| Formula | Space group | Case | observed | Method | Remark | Result |
|---|---|---|---|---|---|---|
| FePt2Ni | Pmmm | - | - | optB88-vdW | - | electronic density of states near the Fermi level (within about 0.2 eV) 1.092 states/eV per atom; average electron speed at the Fermi level 2.998 10⁵ m/s; spin polarisation in the vicinity of the Fermi level -38.81 %; largest atomic spin magnetic moment 2.966 μB |
| AgIrCo2 | P4/mmm, no. 123 | - | - | MS2 | - | electronic density of states near the Fermi level (within about 0.2 eV) 0.683 states/eV per atom; average electron speed at the Fermi level 4.320 10⁵ m/s; spin polarisation in the vicinity of the Fermi level -41.98 %; largest atomic spin magnetic moment 2.149 μB |
| tetragonal WB | - | -3% uniaxial strain parallel to [110] | - | r²SCAN | doubtful: the average over energy may be far from the value at the Fermi level itself, and can even change the other way | electronic density of states near the Fermi level (within about 0.2 eV) 0.286 states/eV per atom |
| Mn2Fe2N | Cmmm, no. 65 | -1.5% uniaxial strain parallel to [001] | - | PBEsol | - | electronic density of states near the Fermi level (within about 0.2 eV) 1.214 states/eV per atom; spin polarisation in the vicinity of the Fermi level 2.76 %; largest atomic spin magnetic moment 1.771 μB; strain energy 1.415 meV atom⁻¹; applied uniaxial stress (σ > 0 for tension) -3.026 GPa |
| CoPd | P3m1 | +2.4% uniaxial strain along [0001] | unstrained CoPd (alloy, Fm-3m): ordered moment = 2 μB (for Co, neutron diffuse scattering) | PBE | - | electronic density of states near the Fermi level (within about 0.2 eV) 1.062 states/eV per atom; spin polarisation in the vicinity of the Fermi level -67.88 %; largest atomic spin magnetic moment 2.046 μB; strain energy 5.588 meV atom⁻¹; applied uniaxial stress (σ > 0 for tension) 5.497 GPa |
| Pt6PbSb | P4/mmm | - | - | RPBE | doubtful | electronic density of states near the Fermi level (within about 0.2 eV) 0.550 states/eV per atom |
| SbAl2P3 | P3m1, no. 156 | - | - | r²SCAN | - | electronic density of states near the Fermi level (within about 0.2 eV) 0.239 states/eV per atom |
| MnP-type NiSi | - | - | - | r²SCAN | - | electronic density of states near the Fermi level (within about 0.2 eV) 0.237 states/eV per atom |